Calculated properties

Crystal & Symmetry & Case & experiment & Theory & Volume per atom [Å^3/atom] \\
\hline
Cu$_{5}$LaGe$_{3}$ & Cmcm & - & - & r²SCAN & 16.1 \\
ZnCa & Pm$\bar{3}$m & - & - & r²SCAN & 24.4 \\
CoSO4·H2O & C2/c & - & volume 9.86 Å³/atom (diffraction) & r²SCAN+U+rVV10 & 9.6 \\
Hg$_{3}$Ag$_{2}$Pd$_{7}$Te$_{4}$ & P2/m & - & - & r²SCAN+rVV10 & 19.3 \\
LiB$_{2}$O$_{3}$ & P$\bar{1}$ & - & - & r²SCAN & 9.9 \\
Ru$_{3}$USi$_{2}$ & P6/mmm & - & - & GGA-PBE & 16.0 \\
antiperovskite InLa$_{3}$C & - & - & - & r²SCAN & 29.0 \\
Al$_{6}$PtMo & P4/nmm & - & - & r²SCAN & 19.4 \\
Mn$_{4}$La$_{6}$P$_{4}$O$_{7}$ & Cm & - & - & r²SCAN & 18.4 \\
SnSi$_{2}$Br$_{4}$ & P$\bar{3}$m1 & - & - & r²SCAN+rVV10 & 29.6 \\
TlPaSe3 & P63mc & - & - & r²SCAN+rVV10 & 32.7 \\
anhydrous calcium sulfate (CaSO$_{4}$) & P4$_{2}$nm & NSP calculation & CaSO4 (Cmcm): volume 12.63 Å³/atom (diffraction) & r²SCAN & 16.1 \\
V$_{3}$P & Pm$\bar{3}$n & - & - & GGA-PBE & 12.3 \\
KReO$_{2}$C$_{2}$N$_{2}$ & P4/mmm & - & - & r²SCAN & 16.9 \\
NiCuLa$_{2}$O$_{6}$ & C2/m & - & - & r²SCAN+U & 11.4 \\
SrBaO$_{2}$ & P6$_{3}$/mmc & - & - & HSEsol & 18.1 \\
TiFr$_{2}$Si$_{3}$O$_{9}$ & P6$_{3}$/m & - & - & r²SCANh & 14.8 \\
Bi$_{2}$AgO$_{2}$Br$_{3}$ & I4/mmm & - & - & r²SCAN+rVV10 & 22.1 \\
KClF$_{2}$ & I4/mcm & - & - & r²SCAN+rVV10 & 18.4 \\
OsKO$_{3}$ & P6$_{3}$/mmc & - & - & r²SCAN & 13.3 \\
Pt$_{2}$Pu & Fd$\bar{3}$m & - & volume 18.53 Å³/atom (diffraction) & GGA-PBE & 19.2 \\
Ru$_{3}$V$_{4}$Ge & Im$\bar{3}$m & - & - & r²SCAN & 13.7 \\
PdCl2 & P21/c & - & PdCl2 (Pnnm): volume 23.33 Å³/atom (diffraction) & r²SCAN+rVV10 & 22.7 \\
TiZrF$_{6}$ & Fm$\bar{3}$m & - & volume 17.29 Å³/atom (diffraction) & r²SCAN & 17.3 \\
MoCsCl$_{3}$ & C2/c & - & - & r²SCAN+U+rVV10 & 29.7 \\
CuLiSi & Fmmm & - & - & r²SCAN & 13.3 \\
OsLu$_{2}$Cl$_{2}$ & R$\bar{3}$m & NSP calculation & - & r²SCAN+rVV10 & 22.0 \\
FeYCaH$_{5}$ & Imm2 & - & - & r²SCAN & 10.3 \\
BiCo$_{13}$La$_{6}$ & I4/mcm & - & - & r²SCAN & 19.2 \\
WB$_{2}$PS$_{3}$ & P$\bar{3}$m1 & - & - & r²SCAN+rVV10 & 15.1 \\
Th3N4 & R-3m & - & volume 16.96 Å³/atom (diffraction) & r²SCAN+rVV10 & 16.8 \\
InIr$_{2}$Sc$_{2}$ & P4/mbm & - & - & r²SCAN & 18.4 \\